Calculated properties

With PBEsol, we obtain for Ti2N2Se (P-3m1) (on the lattice of Ti2N2S) a calculated band gap of 0.00 eV. With HSE06, we obtain for Be₂AsN₃ (No. 36) a density of 4.380 g/cm³, a mean distance to the nearest neighbour of 1.748 Å, a lattice constant a of 8.679 Å, a lattice constant b of 4.997 Å, a lattice constant c of 4.719 Å and a mean distance from the As site to its 4 nearest neighbours of 1.796 Å. Calculations on Rb2SeBr6 (Fm-3m) (on the lattice of Rb2SeCl6) with TASK yield a hole mass (harmonic mean over directions) of 1.471 m_e. With LDA, we obtain for an atomically thin sheet of SnHfS₂Se₂ (remark: doubtful) a work function of 6.16 eV. Calculations on CsNaBr₂ (No. 129) with PBEsol yield a lowest optical phonon at the zone centre (negative if imaginary) of 21.72 cm⁻¹. With vdW-DF-C09, we obtain for Sr₂Ni₂SnSi₃ (No. 8) (uniaxially strained by +1.5% along [100], zero transverse strain) a density of states within about 0.4 eV of the Fermi level of 0.465 states/eV per atom. With r2SCAN+rVV10, we obtain for Mo₄Te₇Se (No. 8) (biaxial ε_∥ = -2.4%, (100) plane) a hole mass (harmonic mean over directions) of 0.832 m_e, an energy relative to the unstrained cell of 15.65 meV/atom and a mean in-plane stress, positive in tension of -4.185 GPa. Calculations on Mg₂AgH₅ (No. 63) with r2SCAN yield an electron effective mass of 0.63 m_e. With PBEsol, we obtain for Cu₂CrSiSe₄ (No. 31) a volume of 21.0 Å³/atom. Calculations on rock-salt YN (biaxial ε_∥ = -0.5%, (111) plane) with RS-DDH yield a calculated smallest direct gap of 1.261 eV. In the lab, unstrained YN (Fm-3m) shows a smallest direct gap of 1.45 eV (powder, optical absorption edge). With rev-vdW-DF2, we obtain for InNbS₃ (No. 11) (biaxial ε_∥ = +0.5%, (100) plane) a calculated band gap of 0.00 eV. With MACE-MPA-0 (machine-learned potential), we obtain for ScGe3 (Cmcm) a lowest optical phonon at the zone centre (negative if imaginary) of 57.61 cm⁻¹. With r2SCAN, we obtain for Cu2GaScS4 (I-4) an electron effective mass of 0.81 m_e. With SCAN+rVV10, we obtain for Mn₄Rh₄CoIr₃Si₄ (No. 215) (remark: doubtful: it includes the strain energy of another functional's geometry) a formation energy of -0.69 eV/atom. Calculations on WRhPtPd (No. 99) with r2SCAN+rVV10 (remark: doubtful: it includes the strain energy of another functional's geometry) yield a formation energy of -0.20 eV/atom. Calculations on Fe₆PtGe (No. 123) with PBEsol yield a formation energy of -0.08 eV/atom.